Calculated properties

Formula, Space group, System, Functional, Remark, Result, experiment
Fe4HfPd, "F-43m, No. 216", -, MS1, -, density of states within about 0.2 eV of the Fermi level 0.732 states/eV per atom; spin polarisation near the Fermi level -31.62 %; largest spin moment on one atom 2.236 μB, -
KMgO2Rb, "I4mm, No. 107", -, LDA, -, energy of formation -1.66 eV/atom, -
MoP, P-6m2, -, vdW-DF-C09, without LO-TO splitting, top optical phonon 413 cm-1, "highest zone-centre phonon = 409 cm⁻¹ (single crystal, Raman at room temperature)"
gamma-molybdenum monocarbide, -, "biaxial ε∥ = -1%, (0001) plane", HSE06, without LO-TO splitting, top optical phonon 640 cm-1, -